Q: What does DFT (r2SCAN) give for Cu2CoO4 (space group C2/m)?
A: The mass density is 6.20 g/cm3, the E_compound − E_competing phases is 163 meV atom⁻¹, the cohesive energy is 4.18 eV/atom and the density of states at the Fermi level is 0.24 per eV per atom.

Task: estimate the DFT (r2SCAN) result for Ti2NiSi2 (space group C2/m).
Answer: magnetization M 0.0 μB/atom

Task: estimate the DFT (r2SCAN) result for CaLaMgTaO6 (space group Pc, No. 7).
Answer: mass density 6.47 g/cm3, E_compound − E_competing phases -23 meV atom⁻¹ and cohesive energy 6.67 eV/atom

Q: What does r2SCAN+U+rVV10 give for PtVO4 (space group Cmmm)?
A: The bulk modulus B is 271 GPa.

Q: What does r2SCAN+U give for FeP4O11 (iron(II) ultraphosphate) (space group P-1, No. 2) (remark: the magnetic order is undecided)?
A: The largest local moment is 3.47 μ_B, the magnetization is 0.00 T and the energy gain of the FM state over the most stable alternative spin configuration is -1 meV per magnetic atom.

Task: estimate the DFT (r2SCAN) result for Ta4NiGa (space group P4/nbm, No. 125).
Answer: calculated bandgap energy 0.0 eV

Task: estimate the DFT (r2SCAN) result for ScNi4As2 (space group P4_2/mnm, No. 136).
Answer: bulk modulus B 169 GPa

Q: What does DFT (r2SCAN) give for ZrMnSi2 (space group Pbam, No. 55)?
A: The volume per atom is 15 A^3/atom.
When ZrMnSi2 (Immm) is measured, the volume is 14.72 Å³/atom (diffraction).

Task: estimate the DFT (r2SCAN) result for the ordered Ta0.5Nb0.5Tc(110) surface (space group Fm-3m, No. 225).
Answer: work function 4.6 eV

Task: estimate the DFT (r2SCAN) result for η2-CuAl (space group C2/m).
Answer: ΔV/V0 on Li insertion 13.8 %, average Li intercalation voltage -0.02 V, average binding energy per Li atom in the voids -0.02 eV, energy above competing phases after full Li insertion 56 meV atom⁻¹ and abs(ΔV) per Li atom added 9.46 Å3

Task: estimate the DFT (r2SCAN) result for the (103) surface of LuIrPtSi2 (space group P4/nmm).
Answer: γ_surf 1.7 J m-2

Q: What does the RPA on the bulk modulus (on r2SCAN's orbitals) give for zinc-blende magnesium monosulfide?
A: The RPA bulk modulus is 62.7 GPa.
When MgS (Fm-3m) is measured, the bulk modulus is 78.9 GPa (powder, high-pressure equation of state).

Task: estimate the DFT-PBEsol result for the (121) surface of MgCoGa (space group Imma).
Answer: γ_surf 1.4 J m-2

Q: What does DFT (r2SCAN) give for Y2AuS (space group Cmcm)?
A: The mass density is 7.41 g/cm3, the E_compound − E_competing phases is 5 meV atom⁻¹, the cohesive energy is 5.26 eV/atom and the density of states at the Fermi level is 0.47 per eV per atom.

Task: estimate the the RPA on formation and cohesion (on r2SCAN's orbitals) result for Ni2SiP (space group Pmc2_1, No. 26).
Answer: RPA-calculated E_form -0.33 eV/atom and E_coh (RPA) 4.41 eV/atom

Task: estimate the DFT (r2SCAN) result for PuMo2Si2C (space group P4/mmm, No. 123).
Answer: magnetization M 0.0 μB/atom

Q: What does DFT-PBEsol give for Ti2VIn (space group P4/mmm, No. 123)?
A: The calculated bandgap energy is 0.0 eV.

Task: estimate the r2SCAN+rVV10 result for CsSc2F7 (space group Cmmm, No. 65).
Answer: bulk modulus B 88 GPa

Q: What does diffusion Monte Carlo on cohesion (with LDA's fixed nodes, against r2SCAN) give for Ba2PI (space group R-3m)?
A: The diffusion Monte Carlo correction to the cohesive energy is 0.00 eV/atom.

Q: What does r2SCAN+U give for Ca2CoSi2O7 (space group P-421m)?
A: The ΔEf is -3.0 eV/atom.

Q: What does r2SCAN+rVV10 give for Ge3As2P (space group C2/m, No. 12)?
A: The ΔEf is 0.0 eV/atom.

Q: What does G0W0 with spin-orbit coupling give for Sc2TeSe2 (space group Immm)?
A: The calculated bandgap energy is 1.7 eV.

Task: estimate the r2SCAN+rVV10 result for SbSBr (antimony sulfide bromide) (space group Pnma, No. 62).
Answer: modulus of rigidity 13 GPa and Young's modulus E 33 GPa

Q: What does DFT (r2SCAN) give for MnFeAl (space group P-3m1, No. 164) (NM calculation)?
A: The ΔEf is 0.2 eV/atom.

Task: estimate the OFR2 result for Co3Ga3Ge (space group R-3m, No. 166).
Answer: mass density 8.48 g/cm3 and density of states at the Fermi level 0.44 per eV per atom

Task: estimate the DFT (r2SCAN) result for the Hf2Ta2C3(10-17) surface (space group R-3m, No. 166).
Answer: work function 4.0 eV

Task: estimate the r2SCAN+rVV10 result for rh-diindium trioxide.
Answer: volume per atom 13 A^3/atom
Experimentally, it has a volume of 12.61 Å³/atom (diffraction).

Task: estimate the DFT (r2SCAN) result for In2AlAs3 (space group I-4m2, No. 119).
Answer: modulus of rigidity 33 GPa and Young's modulus E 85 GPa

Q: What does hybrid DFT (HSE06) give for orthorhombic CaTiO3 (space group Pnma)?
A: The magnetization M is 0.0 μB/atom.

Q: What does r2SCAN+DMFT at 600 K, paramagnetic give for MnGe2Se4 (space group R-3m, No. 166)?
A: The largest equal-time local moment along one axis in DMFT is 4.07 μ_B, the maximum single-axis long-lived local moment of the paramagnetic phase from DMFT is 3.92 μ_B and the paramagnetic DFT+DMFT gap is 0.0 eV.

Task: estimate the DFT (r2SCAN) result for Hf2Mn3Ge (space group P6_3/mmc, No. 194).
Answer: largest local moment 3.15 μ_B, magnetization 0.00 T, unsigned degree of spin polarisation at EF 0.00 % and energy gain of the FM state over the most stable alternative spin configuration -75 meV per magnetic atom

Task: estimate the DFT (r2SCAN) result for orthorhombic perovskite lanthanum gallium oxide.
Answer: volume per atom 12 A^3/atom
In the lab, it shows a volume of 11.74 Å³/atom (diffraction).